Computed values

Ta<sub>2</sub>N<sub>2</sub>PI (space group Pc, monoclinic) by DFT-LDA (remark: doubtful: it includes the strain energy of another functional's geometry) → formation enthalpy -0.8 eV per atom
La3TaO7 (space group C2221) by r2SCAN+rVV10 (remark: doubtful: it includes the strain energy of another functional's geometry) → formation enthalpy -3.7 eV per atom
TiTaVSi<sub>6</sub> (space group P2, monoclinic) by PET-MAD-S 1.6 (machine-learned potential) → formation enthalpy -0.5 eV per atom
V<sub>7</sub>Fe<sub>3</sub>B<sub>8</sub> (space group P6/mmm, hexagonal) by DFT (PBE) → formation enthalpy -0.7 eV per atom
TmCo2As2 (space group P4/nmm) by DFT (PBE) → formation enthalpy -0.7 eV per atom
La<sub>2</sub>FeAlO<sub>6</sub> (space group C2/m, monoclinic) by DFT (PBEsol) → formation enthalpy -2.9 eV per atom
Ta<sub>2</sub>NbCN<sub>2</sub> (space group Pm, monoclinic) by DFT (PBEsol) → formation enthalpy -1.0 eV per atom
B2 CoTi by DFT (PBE) → formation enthalpy -0.4 eV per atom; vs measured: formation enthalpy -82.6 kJ/mol (298 K, direct synthesis calorimetry)
CaSrSn<sub>2</sub>O<sub>6</sub> (space group I-42m, tetragonal) by MACE-MPA-0 (machine-learned potential) → formation enthalpy -2.4 eV per atom
SrSnSb (space group R3, rhombohedral) by PET-OMAD-S (machine-learned potential) → formation enthalpy -0.5 eV per atom
SrCd<sub>2</sub>Ge<sub>2</sub> (space group I4/mmm, tetragonal) by PBEsol+D3(BJ) (remark: doubtful: it includes the strain energy of another functional's geometry) → formation enthalpy -0.3 eV per atom
AlSc4N5 (space group R-3m) by DFT (PBEsol) → formation enthalpy -1.9 eV per atom